| crystal | symmetry | method | result | measured |
|---|---|---|---|---|
| Li5CuO3 | Cmme | r2SCAN | mass density 3.09 g cm⁻³; formation energy with respect to competing phases 41 meV atom⁻¹; E_coh per atom 3.97 eV atom⁻¹ | - |
| Ba2InO2N | Cmc2_1 | r²SCAN+rVV10 | mass density 5.60 g cm⁻³; formation energy with respect to competing phases 164 meV atom⁻¹; E_coh per atom 4.71 eV atom⁻¹ | - |
| NaTiNSe | Pmmn | r2SCAN | average volume per atom 16 Å^3/atom | - |
| GdB2C | Cmmm | r2SCAN | formation energy per atom -0.5 eV atom⁻¹ | - |
| LiAlSi2O6 | C2/c | the RPA on formation and cohesion (on PBEsol's orbitals) | ΔEf^RPA -3.03 eV atom⁻¹; RPA cohesive energy 5.80 eV atom⁻¹ | formation enthalpy -730.1 kcal/mol (α spodumene, 298 K) |
| NaMo2O4 | P-1 | r²SCAN+U | mass density 4.89 g cm⁻³; formation energy with respect to competing phases 91 meV atom⁻¹ | - |
| Li4TiF7 | Imm2 | r²SCAN+U | mass density 2.39 g cm⁻³; formation energy with respect to competing phases 27 meV atom⁻¹ | - |
| Ba2BiNbO6 | R-3 | HSE06 | average volume per atom 16 Å^3/atom | - |
| Si2(CN2)N2 | Aea2 | PBE | calculated minimum vertical gap between the valence and conduction bands 4.43 eV | - |
| Pd3S | Cmcm | r2SCAN | formation energy per atom -0.3 eV atom⁻¹ | - |
| Cu7SnBi | P4/nmm | r2SCAN | magnetic moment 0.0 Bohr magnetons per atom | - |
| TaB | Cmcm | r2SCAN | average volume per atom 11 Å^3/atom | volume 11.21 Å³/atom (diffraction) |
| KTaBr6 | F-43m | r²SCAN+rVV10 | formation energy per atom -1.3 eV atom⁻¹ | - |
| CuSe2O5 | C2/c | r2SCAN | calculated minimum vertical gap between the valence and conduction bands 1.89 eV | - |
| K2Ti2F9 | P1 | r²SCAN+U | maximum magnetic moment on an individual atom 0.64 Bohr magnetons; saturation magnetic polarisation Js 0.06 T; E(lowest non-FM order) − E(FM) 0.0 meV per magnetic atom | - |
| Zr3Se4S2 | C2/m | r2SCAN | formation energy per atom -1.6 eV atom⁻¹ | - |